Calculated properties

We ran DFT (PBEsol) on Mg2CdZnO4 in P-4m2, tetragonal (+3% equibiaxial strain in (001), other strain components zero) and found that its calculated min. direct gap is 1.233 eV.

We ran HSE06 hybrid DFT on pyroxene-type BiGaO3 (+1.5% biaxial strain parallel to (010)) and found that its calculated min. direct gap is 3.106 eV.

When RbKCd2As2 in P-3m1, trigonal is calculated with r2SCAN meta-GGA, the calculated min. direct gap is 0.179 eV.

When Ge in P4_32_12, tetragonal ([110]–[001] shear strain: +1.12%) is calculated with AK13, the calculated min. direct gap is 0.908 eV.

When Sc3AlN4 in R-3m, rhombohedral (+2% biaxial strain parallel to (0001)) is calculated with HSE06 hybrid DFT, the calculated min. direct gap is 2.699 eV.

When InAl2P3 in P3m1, trigonal (+1% equibiaxial strain in (0001), other strain components zero) is calculated with SCAN, the calculated min. direct gap is 2.287 eV.

When PbZn3Se2Te2 in R3m is calculated with HSEsol, the calculated min. direct gap is 1.476 eV and the reciprocal of the direction-averaged inverse hole effective mass is 0.393 m_e.

When orthorhombic tridymite (SiO2) in C222_1, orthorhombic (+1% biaxial strain parallel to (001)) is calculated with r2SCAN meta-GGA, the calculated min. direct gap is 6.287 eV. As measured, unstrained SiO2 (P42/mnm) has an optical gap of 8.75 eV (single crystal, 290 K, optical absorption threshold).

When Ba3Lu4O9 in R32, rhombohedral is calculated with MS0, the calculated min. direct gap is 3.743 eV. Measurements on Ba3Lu4O9 (R3) find a band gap of 5.64 eV (powder, diffuse reflectance).

When Na2SrPbBr6 in R3, rhombohedral (at the lattice parameters of Na2SrPbCl6) is calculated with HSE06 hybrid DFT, the calculated min. direct gap is 4.684 eV.

When RbY2InS4 in P-6m2 (+2% biaxial strain in the (11-20) plane) is calculated with optB88-vdW, the calculated min. direct gap is 2.475 eV.

We ran GLLB-SC on InGaPAs in Pmm2, orthorhombic and found that its calculated min. direct gap is 0.831 eV.

When BAl3P3Sb in Amm2, orthorhombic is calculated with M05-2X, the calculated min. direct gap is 3.592 eV.

When Tl2CdZnF6 in P4/mmm (-1.2% biaxial strain in the (001) plane) is calculated with r²SCAN+SOC, the calculated min. direct gap is 4.333 eV.

When Al4P3As in Amm2, orthorhombic (-4.5% equibiaxial strain in (010), other strain components zero) is calculated with SCAN0, the calculated min. direct gap is 2.431 eV.

When La5AgS8 in F-43m is calculated with DFT-LDA, the calculated min. direct gap is 1.790 eV.